First-principles data

## PbSnSTe (R3m), neutral V_Sn defect, 28-atom cell, chemical potentials of the pure elements
GGA-PBE results
remark: doubtful: it includes the strain energy of another functional's geometry
defect formation enthalpy ΔHf: 0.5 eV

## (0 0 1)-oriented PdSeS surface (P2_1/c), 11.4 Å thick
GGA-PBEsol results
electron work function: 5.1 eV

## β-Li3PO4, F_O defect (site 2 of 3), 1 in every 16 substituted
HSE06@PBE results
remark: doubtful
theoretical largest gap near EF: 2.776 eV
lab value: undoped Li3PO4 (Pnma): optical gap 8.37 eV (single crystal, 78 K, optical absorption edge at K = 100 cm-1)

## A15 Cr3Si, Ga_Si defect, 1 in every 8 substituted
optB86b-vdW results
density of states N(E) averaged over approximately EF ± 0.4 eV: 0.685 states/eV per atom

## AgCuNiSn (Pmn21), (100) surface, 8.9 Å film
r²SCAN results
remark: doubtful
density of states N(E) averaged over approximately EF ± 0.2 eV: 0.537 states/eV per atom

## rock salt ZrN
GGA-PBE results
density of states N(E) averaged over approximately EF ± 0.2 eV: 0.324 states/eV per atom
average vF: 10.44 10⁵ m/s

## MnPd (Pm-3m), neutral V_Pd defect, 32-atom supercell, Mn-rich conditions
PET-OMat-S (machine-learned potential) results
defect formation enthalpy ΔHf: 1.3 eV

## (0 0 1)-oriented CoNiGeSi surface (P2_1/m), 17.5 Å thick
GGA-PBEsol results
surface formation energy: 1.9 J/m2

## Mg2ZnPAs (P3m1), neutral V_P defect, supercell size: 30 atoms
GGA-PBE results
remark: doubtful
total spin magnetic moment of the cell: 0.405 μB
maximum local spin moment: 0.018 μB

## Co4Cu3Al7 (P3m1), Cd_Cu defect (next to 3 Al and 9 Cu), doped with 16.7% cadmium
GGA-PBE results
lattice parameter a: 2.762 Å
c lattice constant: 28.91 Å
mean dopant–neighbour distance over the 12 closest atoms: 2.940 Å
relative change in volume per atom: 3.283 %

## epsilon-HfH2 (I4/mmm)
r²SCAN results
remark: doubtful
average vF: 5.390 10⁵ m/s

## ordered NiGe0.5Si0.5 (P2_1/m), In_Si defect, 1 in every 8 substituted
GGA-PBE results
density of states N(E) averaged over approximately EF ± 0.4 eV: 0.295 states/eV per atom

## Pt2Mo-type VNi2 (Immm), (010) surface, 5.3 Å film
GGA-PBEsol results
mean nearest-neighbour distance: 2.459 Å
vertical distance between the film's topmost and bottommost nuclei: 3.488 Å
min. internuclear distance: 2.440 Å

## MnBi (P63/mmc), (10-10) surface, 14.9 Å film
rev-vdW-DF2 results
electron work function: 4.5 eV

## (0 1 0)-oriented WTiSi2 surface (P-6m2), 7.4 Å thick
GGA-PBE results
density of states N(E) averaged over approximately EF ± 0.2 eV: 0.821 states/eV per atom

## (11-20)-oriented CaCu2ZrSn2 surface (R3m), 4.5 Å thick
MACE-MPA-0 (machine-learned potential) results
surface formation energy: 1.0 J/m2

## MgZn2O3 (Imm2)
LAK results
theoretical bandgap energy: 2.2 eV
lab value: MgZn2O3 (alloy, P63mc): band gap 3.99 eV (film, optical transmission)

## Cd3SeS2 (Cmc2_1), Al_Cd defect (next to 2 S and 2 Se), doped with 5.56% aluminum
r²SCAN results
lattice parameter a: 12.62 Å
b: 7.299 Å
c lattice constant: 6.897 Å
mean dopant–neighbour distance over the 4 closest atoms: 2.364 Å
relative change in volume per atom: -0.358 %

## CuInAl, film, in (110) orientation,, ~9 Å thick, outermost In replaced by Mg
GGA-PBE results
theoretical bandgap energy: 0.0 eV

## HfTa3C4 (R-3m), neutral N interstitial, under +3% of biaxial strain in the (111) plane, 32-atom cell, from the pure elements
GGA-PBE results
remark: doubtful
defect formation enthalpy ΔHf: 2.6 eV

## zinc-blende GaSb (F-43m), neutral Ga-on-Sb antisite, 32-atom cell, Ga-rich
PET-OMat-S (machine-learned potential) results
defect formation enthalpy ΔHf: 0.7 eV

## (1 0 0)-oriented HfVO4 surface (Cmmm), 9.8 Å thick
GGA-PBEsol results
magnetization M: 0.2 μB/atom

## α-MoGe2
GGA-PBE results
density of states N(E) averaged over approximately EF ± 0.4 eV: 0.143 states/eV per atom

## (0 0 1)-oriented scheelite-type LuVO4 surface (I4_1/a), 11.0 Å thick
vdW-DF2 results
ionization potential: 7.6 eV